MACE-MPA-0 (machine-learned potential) predicts that ScBi$_5$Ga$_2$O$_2$ (I4/mmm, #139) has a mean atomic volume of 25.3 A^3/atom.

DFT-HSE06 gives Be5Zr (P6/mmm) a computed E$_g$ of 0.00 eV.

DFT-r2SCAN predicts that SnNbAsO$_6$ (P312, #149) has a lowest Γ-point phonon frequency excluding acoustic modes (imaginary reported as negative) of -199.3 cm⁻¹.

HISS gives kotulskite (PdTe) (P6$_3$/mmc, #194) (-0.75% uniaxial deformation along [0001]) (remark: doubtful) a mean Fermi velocity ⟨v$_F$⟩ of 7.095 10⁵ m/s.

DFT-r2SCAN gives Pb$_2$Sn$_2$SSe$_3$ (Pmm2, #25) (-1.5% uniaxial deformation along [010]) a cell length a of 4.259 Å, a length of lattice vector b of 5.992 Å, a lattice parameter c of 8.665 Å, a density ρ of 6.914 g/cc, a ⟨d$_{NN}$⟩ of 2.914 Å and a shortest bond length from Se to its first coordination sphere of 2.922 Å.

r²SCAN-L gives Pt$_3$Se$_8$ (R$\bar{3}$, #148) a mean atomic volume of 21.4 A^3/atom.

DFT-PBEsol predicts that Cs$_2$Zn$_2$AsSb (P$\bar{6}$m2, #187) has an enthalpy of formation of -0.37 eV per atom.

In the lab, SrAg4Sb2 (R-3m) shows a volume of 23.19 Å³/atom (295 K, diffraction). DFT-r2SCAN predicts that SrAg$_4$Sb$_2$ (R$\bar{3}$m, #166) has a mean atomic volume of 23.6 A^3/atom.

As measured, VMn2Al (Fm-3m) has a saturation moment per atom of 0.475 μB (4.2 K, magnetisation). LDA (VWN) predicts that VMn$_2$Al (Fm$\bar{3}$m, #225) (remark: doubtful) has a total magnetic moment per atom of 0.51 Bohr magnetons per atom.

DFT (LDA) gives CrIrTe (Cmcm, #63) a density of states within about 0.2 eV of the Fermi energy of 0.398 states/eV per atom.

DFT-r2SCAN predicts that Ga$_3$Al$_2$N$_5$ (I$\bar{4}$m2, #119) (at 6 GPa) has a relative volume change of -2.744 %.

DFT-r2SCAN gives CdInAsS (R3m) an electron effective mass m* of 0.06 m_e.